Simulation summary

PBEsol gives ZrTa2TiSi4 (space group Pmmm) (at 4.5 GPa) a density of electronic states g(E) within roughly 0.2 eV on either side of the Fermi level of 0.475 states/eV per atom.
PBE predicts that the zirconium chromium silicide Zr<sub>2</sub>CrSi<sub>6</sub> (space group C222, No. 21) ((100) in-plane biaxial strain of -3.6%) has a density of electronic states g(E) within roughly 0.2 eV on either side of the Fermi level of 0.292 states/eV per atom, an energy difference ΔE with respect to the unstrained lattice of 45.52 meV/atom and an average in-plane normal stress (+ tensile, − compressive) of -14.46 GPa.
BLYP gives the Au-Ag-Zn compound AuAgZn<sub>2</sub> (space group Fm-3m, No. 225) a density of electronic states g(E) within roughly 0.2 eV on either side of the Fermi level of 0.269 states/eV per atom and an average electron speed at the Fermi level of 13.51 10⁵ m/s.
RPBE predicts that CuPt-ordered Ga<sub>2</sub>AsSb (space group R3m, No. 160) ((0001) in-plane biaxial strain of -2.25%) has a density of electronic states g(E) within roughly 0.2 eV on either side of the Fermi level of 0.017 states/eV per atom.
PBEsol gives Be (space group P63/mmc) (at 16 GPa) a density of electronic states g(E) within roughly 0.2 eV on either side of the Fermi level of 0.054 states/eV per atom, a ħω_p (directional average) of 5.912 eV, a Drude plasma frequency for light polarized in the basal plane of 6.343 eV, a Drude ħω_p (c-axis component) of 4.939 eV, an orientationally averaged ρλ figure of merit of 18.21 10⁻¹⁶ Ω m² and an in-plane ρλ product of 16.14 10⁻¹⁶ Ω m².
PBEsol gives Sr2TiMoO6 (space group I4/m) (+2% biaxial strain in the (110) plane) a density of electronic states g(E) within roughly 0.2 eV on either side of the Fermi level of 0.337 states/eV per atom, a largest atomic spin magnetic moment of 0.000 Bohr magnetons, an energy difference ΔE with respect to the unstrained lattice of 11.98 meV/atom and an average in-plane normal stress (+ tensile, − compressive) of 7.469 GPa.
LDA gives GaCu2Zn (space group P4/mmm) (on the lattice of NiCu2Zn) a density of electronic states g(E) within roughly 0.2 eV on either side of the Fermi level of 0.212 states/eV per atom and an average electron speed at the Fermi level of 12.15 10⁵ m/s.
PBEsol predicts that 4H-Cu (space group P6<sub>3</sub>/mmc, No. 194) has a density of electronic states g(E) within roughly 0.2 eV on either side of the Fermi level of 0.311 states/eV per atom.
WC gives heazlewoodite (Ni<sub>3</sub>S<sub>2</sub>) a density of electronic states g(E) within roughly 0.2 eV on either side of the Fermi level of 0.416 states/eV per atom.
PBEsol predicts that NaCl-type AlAs ((001) in-plane biaxial strain of -1.5%) has a density of electronic states g(E) within roughly 0.2 eV on either side of the Fermi level of 0.375 states/eV per atom, an average electron speed at the Fermi level of 7.529 10⁵ m/s, an energy difference ΔE with respect to the unstrained lattice of 6.037 meV/atom and an average in-plane normal stress (+ tensile, − compressive) of -3.579 GPa.
PBEsol gives the gadolinium ruthenium germanide GdRu<sub>2</sub>Ge<sub>2</sub> (space group I4/mmm, No. 139) a density of electronic states g(E) within roughly 0.2 eV on either side of the Fermi level of 0.582 states/eV per atom and a largest atomic spin magnetic moment of 6.802 Bohr magnetons.
r2SCAN gives the tin molybdenum selenide SnMoSe<sub>4</sub> (space group P-6m2, No. 187) ((0001) in-plane biaxial strain of +1.5%) a density of electronic states g(E) within roughly 0.2 eV on either side of the Fermi level of 0.209 states/eV per atom.
SCAN predicts that GePb<sub>3</sub> (space group P-4m2, No. 115) (under 1 GPa pressure) has a density of electronic states g(E) within roughly 0.2 eV on either side of the Fermi level of 0.266 states/eV per atom.
LDA gives the Rh-Ir-Al compound RhIrAl<sub>2</sub> (space group P4/mmm, No. 123) (lattice fixed to that of RhCoAl<sub>2</sub>) a density of electronic states g(E) within roughly 0.2 eV on either side of the Fermi level of 0.231 states/eV per atom and an average electron speed at the Fermi level of 4.817 10⁵ m/s.
SCAN gives the Zr-Cd compound ZrCd<sub>2</sub> (space group I4/mmm, No. 139) a density of electronic states g(E) within roughly 0.2 eV on either side of the Fermi level of 0.536 states/eV per atom and an average electron speed at the Fermi level of 6.295 10⁵ m/s.
rev-vdW-DF2 gives Ge<sub>2</sub>VSbTe<sub>5</sub> (space group P3m1, No. 156) (+0.5% strain applied along the [11-20] axis) a density of electronic states g(E) within roughly 0.2 eV on either side of the Fermi level of 0.445 states/eV per atom, a spin polarization around the Fermi energy of 90.35 %, a largest atomic spin magnetic moment of 2.109 Bohr magnetons, an energy difference ΔE with respect to the unstrained lattice of 0.116 meV/atom and a uniaxial tensile stress (negative in compression) of 0.304 GPa.
optB88-vdW gives SnMoSe<sub>3</sub>Te (space group P3m1, No. 156) a density of electronic states g(E) within roughly 0.2 eV on either side of the Fermi level of 0.325 states/eV per atom.
PBE predicts that the platinum germanide PtGe<sub>2</sub> (space group P6/mmm, No. 191) has a density of electronic states g(E) within roughly 0.2 eV on either side of the Fermi level of 0.732 states/eV per atom, an average electron speed at the Fermi level of 5.655 10⁵ m/s and a relative energy E<sub>rel</sub> (reference: Pnnm structure) of 582.4 meV/atom.
PBE predicts that orthorhombic PdGe (remark: doubtful: the k-mesh, or the interpolation on it, may be too coarse) has a density of electronic states g(E) within roughly 0.2 eV on either side of the Fermi level of 0.258 states/eV per atom.
LDA predicts that the zirconium manganese telluride Zr<sub>6</sub>MnTe<sub>2</sub> (space group P-62m, No. 189) has a density of electronic states g(E) within roughly 0.2 eV on either side of the Fermi level of 1.010 states/eV per atom and a spin polarization around the Fermi energy of -6.55 %.
In experiments on Fe0.5Co0.5 (alloy), the ordered moment is 2.9 μB (for Fe, neutron diffraction). PBE predicts that the Co-Fe compound CoFe (space group Cmmm, No. 65) has a density of electronic states g(E) within roughly 0.2 eV on either side of the Fermi level of 0.856 states/eV per atom, a spin polarization around the Fermi energy of -64.44 % and a largest atomic spin magnetic moment of 2.614 Bohr magnetons.
PBE predicts that the zirconium tantalum carbide ZrTa<sub>4</sub>C<sub>5</sub> (space group C2/m, No. 12) ((001) in-plane biaxial strain of +2.4%) has a density of electronic states g(E) within roughly 0.2 eV on either side of the Fermi level of 0.308 states/eV per atom, an energy difference ΔE with respect to the unstrained lattice of 26.10 meV/atom and an average in-plane normal stress (+ tensile, − compressive) of 14.45 GPa.
PBEsol predicts that the vanadium silicide VSi (space group Amm2, No. 38) (-0.5% strain applied along the [001] axis) has a density of electronic states g(E) within roughly 0.2 eV on either side of the Fermi level of 0.546 states/eV per atom and an average electron speed at the Fermi level of 4.455 10⁵ m/s.
As measured, Fe0.5Cu0.5 (alloy, Fm-3m) has an ordered moment of 2.35 μB (for Fe, low-temperature saturation magnetization). PBEsol gives FeCu (space group R-3m) a density of electronic states g(E) within roughly 0.2 eV on either side of the Fermi level of 0.883 states/eV per atom, an average electron speed at the Fermi level of 3.690 10⁵ m/s, a spin polarization around the Fermi energy of -39.57 % and a largest atomic spin magnetic moment of 2.264 Bohr magnetons.
PBE predicts that Pt3NiGe2Si2 (space group Pm) (+0.8% biaxial strain in the (010) plane) has a density of electronic states g(E) within roughly 0.2 eV on either side of the Fermi level of 0.305 states/eV per atom, an energy difference ΔE with respect to the unstrained lattice of 1.076 meV/atom and an average in-plane normal stress (+ tensile, − compressive) of 1.402 GPa.
LDA gives Pb2NbSnO6 (space group P4mm) a density of electronic states g(E) within roughly 0.2 eV on either side of the Fermi level of 0.166 states/eV per atom.
PBE gives W2VSi6 (space group C2/m) a density of electronic states g(E) within roughly 0.2 eV on either side of the Fermi level of 0.315 states/eV per atom.
PBEsol predicts that the Al-Nb compound AlNb<sub>3</sub> (space group R-3m, No. 166) has a density of electronic states g(E) within roughly 0.2 eV on either side of the Fermi level of 0.828 states/eV per atom and an average electron speed at the Fermi level of 4.444 10⁵ m/s.
rSCAN predicts that WTa3N4 (space group P2/m) (on the lattice of WMo3N4) has a density of electronic states g(E) within roughly 0.2 eV on either side of the Fermi level of 0.326 states/eV per atom.
PBEsol predicts that BiInO2Se (space group P2/m) (at 10 GPa) has a density of electronic states g(E) within roughly 0.2 eV on either side of the Fermi level of 0.259 states/eV per atom.
PBEsol gives Hg3SeTe2 (space group P-3m1) (on the lattice of Pb3SeTe2) (remark: doubtful) a density of electronic states g(E) within roughly 0.2 eV on either side of the Fermi level of 0.673 states/eV per atom.
PBEsol gives the zirconium tungsten titanium silicide ZrW<sub>2</sub>TiSi<sub>4</sub> (space group Pm, No. 6) ((001) in-plane biaxial strain of -1.5%) a density of electronic states g(E) within roughly 0.2 eV on either side of the Fermi level of 0.677 states/eV per atom.